{"formula": "tetragonal zircon BiVO4", "sg": "I41/amd", "xc": "PET-MAD, Reuss's bound at 300 K, on a structure that the potential relaxed and DFT didn't", "bulk modulus [GPa]": 107, "experiment": "BiVO4 (C2/c): bulk modulus = 150 GPa"}
{"formula": "cubic CdS", "sg": "F-43m, No. 216", "xc": "revPBE+D3", "E_f [eV per atom]": -0.6, "experiment": "formation enthalpy = -148 kJ/mol (give or take 0.022, at 298 K, by oxide melt solution calorimetry)"}
{"formula": "tetragonal PtS", "xc": "GGA-PBEsol", "lattice parameter along the a axis [Å]": 3.477, "c-axis length [Å]": 6.069, "experiment": "a = 3.47, c = 6.11 Å (X-ray powder diffraction)"}
{"formula": "Pb4Ga4GeS12", "sg": "P-421c", "xc": "HSE06", "volume per atom [Å3/atom]": 24, "experiment": "volume = 23.43 Å³/atom (293 K, diffraction)"}
{"formula": "K3SmGa3B12S12I", "sg": "P6322", "xc": "optB86b-vdW", "remark": "4f levels left out", "calculated energy band gap [eV]": 2.5, "experiment": "optical gap = 2.35 eV (diffuse reflectance)"}
{"formula": "Pt₂Al₃", "sg": "P-3m1, No. 164", "xc": "SCAN", "lattice parameter along the a axis [Å]": 4.188, "c-axis length [Å]": 5.148, "experiment": "a = 4.207, c = 5.173 Å (Ni2Al3 type, powder XRD with LaB6 standard)"}
{"formula": "polydymite (Ni₃S₄)", "xc": "PBE+D3", "remark": "D3 may have made this false", "lattice parameter along the a axis [Å]": 9.371, "experiment": "a = 9.48 Å"}
{"formula": "pyrophanite (MnTiO₃)", "sg": "R-3, No. 148", "xc": "SCAN", "remark": "without LO-TO splitting", "highest Γ-point phonon frequency [cm⁻¹]": 668, "experiment": "highest zone-centre phonon = 684 cm⁻¹ (ilmenite, ceramic, 300 K, Raman spectroscopy)"}